Compound	Symmetry	observed	Functional	Result
MnAl₂GeO₆	R3	-	r2SCAN+U	calculated least direct gap 3.21 eV; calculated band gap with spin-orbit coupling 3.18 eV
SrSb₂Te₁₀	C222₁	-	hybrid DFT (HSE06)	calculated least direct gap 0.99 eV; calculated band gap with spin-orbit coupling 0.57 eV
SrAl2Te4	I422	-	hybrid DFT (HSE06)	calculated least direct gap 2.32 eV
Ba₂YNbO₆	Fm3̄m	band gap = 3.8 eV (powder, diffuse reflectance), density = 6.11 g/cm³	r2SCANh	calculated least direct gap 4.38 eV; density 6.10 g/cm³; energy above competing phases -69 meV/atom
SrLaAlGeO₆	F4̄3m	-	hybrid DFT (HSE06)	calculated least direct gap 5.33 eV; density 6.44 g/cm³; energy above competing phases 57 meV/atom
ullmannite-type IrSbSe	-	-	hybrid DFT (HSE06)	calculated least direct gap 2.06 eV
SrLaSn2SiP3S12	P1	-	hybrid DFT (HSE06)	calculated least direct gap 3.14 eV; calculated band gap with spin-orbit coupling 3.02 eV
ordered Ga₁.₅Al₁.₅O₄	Cm	-	hybrid DFT (HSE06)	calculated least direct gap 4.75 eV
ZnGa2SiAs4	I-42m	-	r2SCANh	calculated least direct gap 1.79 eV; calculated band gap with spin-orbit coupling 1.68 eV; density 5.03 g/cm³; energy above competing phases 1 meV/atom
ordered Ga₀.₅Al₀.₅N	P3m1	-	hybrid DFT (HSE06)	calculated least direct gap 4.24 eV; calculated band gap with spin-orbit coupling 4.23 eV; density 4.76 g/cm³; energy above competing phases 8 meV/atom
Ga₂Se₅	I4/m	-	hybrid DFT (HSE06)	calculated least direct gap 2.30 eV; calculated band gap with spin-orbit coupling 2.17 eV
CNOF₅	P1	-	hybrid DFT (HSE06)	calculated least direct gap 5.22 eV
LaY(BO₃)₂	Pmn2₁	-	hybrid DFT (HSE06)	calculated least direct gap 6.52 eV; density 4.97 g/cm³; energy above competing phases 53 meV/atom
ordered MgSnAs₁.₅P₀.₅	C2	-	hybrid DFT (HSE06)	calculated least direct gap 1.49 eV
Cs3Bi2V3O12	R-3c	-	DFT (r2SCAN)	calculated least direct gap 3.51 eV
TlSbO₃	P6₃22	-	hybrid DFT (HSE06)	calculated least direct gap 3.26 eV